Simulation summary

[r²SCAN+rVV10] Nb3V4Pd (Im-3m): calculated band gap = 0.0 eV
[an optimally tuned hybrid with spin-orbit coupling] spinel ZnSc2S4: calculated band gap = 2.0 eV [experimental value: band gap 2.1 eV (powder, 300 K, optical)]
[r2SCAN] rock-salt ScSb: calculated band gap = 0.0 eV
[evGW0] Sr2ScAsO6 (Fm-3m): calculated band gap = 6.5 eV
[an optimally tuned hybrid with spin-orbit coupling] CaAlGeH (P3m1): calculated band gap = 0.9 eV
[HSE06] BaSnP2Se6 (P21): calculated band gap = 2.8 eV
[r2SCAN] Na3BP2 (P21/c): calculated band gap = 2.3 eV
[HSE06] SrS4O13 (P1): calculated band gap = 7.2 eV